{"compound": "trigonal ZrMoN2", "space_group": "P-3m1", "system": "P = 5 GPa", "method": "PBEsol", "volume [Å³/atom]": 10.6}
{"compound": "monoclinic Hf2TiMoC4", "space_group": "C2/m", "system": "-1% [010] uniaxial strain", "method": "WC", "density of states within about 0.2 eV of the Fermi level [states/eV per atom]": 0.351}
{"compound": "rhombohedral YOF", "space_group": "R-3m", "lab value": "volume = 13.10 Å³/atom (diffraction)", "method": "LDA", "volume [Å³/atom]": 12.3}
{"compound": "NaLiMn2O3", "space_group": "P212121", "method": "PBE+U", "lattice constant a [Å]": 6.325, "lattice constant b [Å]": 6.372, "lattice constant c [Å]": 8.852}
{"compound": "orthorhombic ZrO2", "space_group": "Pca2_1", "lab value": "ZrO2 (phase not stated): electronic permittivity = 4.8 (refractive index squared), refractive index = 2.19 (average index)", "method": "RPBE", "lowest optical phonon at the zone centre (negative if imaginary) [cm⁻¹]": 111.2, "mean electronic relative permittivity": 5.415, "long-wavelength refractive index (mean over directions)": 2.327}
{"compound": "GaSe", "system": "ultrathin sheet", "method": "PBEsol", "remark": "doubtful", "hole mass (harmonic mean over directions) [m_e]": 3.822}
{"compound": "cubic NiO", "space_group": "F-43m", "method": "PBE", "net magnetic moment [μB/atom]": 1.00}
{"compound": "orthorhombic WTiO4", "space_group": "Cmmm", "method": "PBE", "lowest optical phonon at the zone centre (negative if imaginary) [cm⁻¹]": 148.8}
{"compound": "Cd3ZnSeTe3", "space_group": "R3m", "system": "at 1 GPa", "method": "r2SCAN", "volume [Å³/atom]": 31.3}
{"compound": "hexagonal InAlO3", "space_group": "P6_3/mmc", "system": "P = 9 GPa", "method": "PBE", "volume [Å³/atom]": 10.8}
{"compound": "cubic Cs3LaBr6", "space_group": "Fm-3m", "system": "in the unit cell of Cs3YBr6", "method": "PBEsol", "mean electron effective mass [m_e]": 0.41}
{"compound": "TlI-type TlCl", "space_group": "Cmcm", "lab value": "TlCl (Pm-3m): band gap = 3.22 eV (indirect)", "method": "HSE03", "theoretical band gap [eV]": 3.22}
{"compound": "rhombohedral InBP2", "space_group": "R3m", "method": "PBEsol", "volume [Å³/atom]": 17.9}
{"compound": "cubic RuCuAl", "space_group": "F-43m", "method": "r2SCAN", "volume [Å³/atom]": 14.9}
{"compound": "β-PtO2", "space_group": "Pnnm", "system": "+2.4% biaxial strain in the (001) plane", "method": "r2SCAN", "lowest optical phonon at the zone centre (negative if imaginary) [cm⁻¹]": 169.5}
{"compound": "SrSc2NbO6", "space_group": "R32", "system": "at 6 GPa", "method": "PBE", "density of states at the Fermi level [states/eV per atom]": 0.607}
{"compound": "cubic LiCaBr3", "space_group": "Pm-3m", "method": "LDA", "hole mass (harmonic mean over directions) [m_e]": 1.386}
{"compound": "MnFe4Ni11", "space_group": "Cm", "method": "SevenNet-0 (machine-learned potential)", "formation energy [eV/atom]": -0.03}
{"compound": "hexagonal NbW3S8", "space_group": "P6_3/mmc", "method": "r2SCAN+SOC", "remark": "doubtful: it includes the strain energy of another functional's geometry", "formation energy [eV/atom]": -0.97}
{"compound": "tetragonal BaPd2CSe", "space_group": "P4mm", "method": "PET-MAD-S 1.6 (machine-learned potential)", "volume [Å³/atom]": 19.9}
{"compound": "hexagonal CsBa2PBr2", "space_group": "P-6m2", "method": "LAK", "remark": "doubtful", "hole mass (harmonic mean over directions) [m_e]": 3.550}
{"compound": "tetragonal ordered SnS0.5Se0.5", "space_group": "P4/mmm", "method": "PBEsol", "bulk modulus [GPa]": 58}
{"compound": "monoclinic CuZn2CdO4", "space_group": "Pm", "method": "PBE", "remark": "doubtful: the cell isn't fully relaxed", "formation energy [eV/atom]": -1.02}
{"compound": "zinc blende ZnS", "space_group": "F-43m", "method": "Stillinger-Weber (force field)", "energy relative to the P63mc structure [meV/atom]": -0.01}